Simulation summary

When a 2D sheet of CdCl2 (+1.6% biaxial strain in its plane) is calculated with hybrid DFT (HSE06), the computed energy gap is 5.21 eV. We ran hybrid DFT (HSE06) on rock-salt CdS and found that its computed energy gap is 1.24 eV. Measurements on CdS (phase not stated) find a band gap of 2.4 eV (direct, bulk). When Y2GaN3 in I4/mmm is calculated with PBEsol0, the computed energy gap is 2.36 eV. When Li2SrSnS4 in I-42m is calculated with GW (G0W0@PBEsol), the computed energy gap is 3.88 eV. When it is measured, the band gap is 3.1 eV (powder, optical absorption edge). When rhombohedral Sb in R-3m (+1% uniaxial strain along [11-20], other dimensions held) is calculated with PBEsol+SOC, the computed energy gap is 0.00 eV. In experiments on unstrained Sb (amorphous), the band gap is 0.1 eV. When HfSnS2Se2 in Pm (+0.8% biaxial strain in the (100) plane) is calculated with vdW-DF, the computed energy gap is 0.00 eV. We ran hybrid DFT (HSE06) on SiGe in R3m (-1% biaxial strain in the (11-20) plane) and found that its computed energy gap is 0.91 eV. As measured, Si0.5Ge0.5 (alloy, amorphous) has an optical gap of 1.43 eV (film, hydrogenated a-Si,Ge:H, about 50 at.% Ge, magnetron sputtered, Tauc plot). We ran vdW-DF-C09 on PbSnSSe in Amm2 and found that its computed energy gap is 0.58 eV. We ran DFT-PBEsol on NaAlNBr in R3m and found that its computed energy gap is 0.00 eV. When TiSnSi2O8 in P-4m2 is calculated with HSE03, the computed energy gap is 5.12 eV. We ran optB88-vdW on Au2CuCl3 in P-3m1 and found that its computed energy gap is 0.00 eV. When Ru2Pt in R32 is calculated with DFT-PBEsol, the computed energy gap is 0.00 eV. We ran DFT (LDA) on Ca2SnGeF8 in P4mm (at 3 GPa) and found that its computed energy gap is 3.28 eV. When AlB5N6 in Amm2 (at 4 GPa) is calculated with PBE0@PBE, the computed energy gap is 5.38 eV. When galena (PbS) in Fm-3m is calculated with HSEsol, the computed energy gap is 0.64 eV. Experiment gives it a band gap of 0.42 eV (300 K). We ran DFT-PBEsol on KLiNb2O6 in R32 and found that its computed energy gap is 1.74 eV.